CsLiP2O6 (Fdd2): theory against experiment

Volume: calculated: r2SCAN 15.27 Å³/atom | measured: 15.19 Å³/atom (296 K, diffraction); 15.28 Å³/atom (diffraction)